Relaxed structures from a DFT study of interstitial H in ZrO2 (P42/nmc)

They can include metastable forms and reference structures, such as a clean host or a free molecule. Learned potentials proposed many of the starting structures, and made any amorphous part.

A periodic cell (HO40Zr20, charge +1), relaxed in r2SCAN with forces of up to 0.11 eV/Å left:
61
Lattice="3.6008 7.2017 -5.2272 3.6008 7.2017 5.2272 7.2017 -3.6008 -5.2272" pbc="T T T"
O 9.91 2.664 -8.079
O 8.093 4.481 -7.567
Zr 6.261 4.512 -6.544
Zr 9.894 4.499 -6.519
O 6.263 2.718 -5.492
O 9.909 2.699 -5.458
O 6.29 6.295 -5.492
O 9.922 6.312 -5.483
O 13.53 9.981 -5.434
O 8.079 0.938 -4.99
O 4.467 4.524 -4.979
O 8.098 4.504 -4.965
O 11.73 8.149 -4.989
O 8.078 8.101 -4.948
Zr 7.936 -0.825 -3.968
Zr 8.254 9.963 -4.002
Zr 4.536 2.701 -3.941
Zr 8.12 2.735 -3.943
Zr 4.517 6.332 -3.902
Zr 8.127 6.316 -3.909
Zr 11.712 6.332 -3.949
Zr 11.75 9.932 -3.899
H 6.282 8.673 -3.719
O 6.306 9.462 -3.141
O 2.714 2.698 -2.969
O 6.241 -0.904 -2.867
O 6.347 2.602 -2.882
O 6.315 6.327 -2.867
O 9.93 6.252 -2.881
O 9.945 9.887 -2.877
O 9.886 2.682 -2.822
O 8.185 0.705 -2.373
O 4.545 4.471 -2.38
O 8.102 4.495 -2.357
O 11.709 8.073 -2.373
O 8.007 11.523 -2.386
O 4.484 0.868 -2.342
O 4.461 8.041 -2.304
O 8.152 8.025 -2.311
Zr 2.723 4.51 -1.354
Zr 2.698 0.916 -1.305
Zr 6.314 0.871 -1.346
Zr 6.314 4.516 -1.306
Zr 9.908 4.543 -1.335
Zr 6.317 8.064 -1.276
Zr 9.919 8.129 -1.319
Zr 6.304 11.812 -1.216
O 2.74 2.74 -0.368
O 6.292 9.915 -0.401
O 6.269 2.691 -0.277
O 6.312 6.286 -0.235
O 9.932 6.31 -0.248
O 4.533 4.536 0.231
O 0.976 0.935 0.296
O 8.084 4.507 0.26
O 4.517 8.102 0.283
O 8.074 8.09 0.285
Zr 4.457 6.33 1.301
Zr 8.02 6.295 1.326
O 6.238 6.211 2.365
O 4.506 8.075 2.883
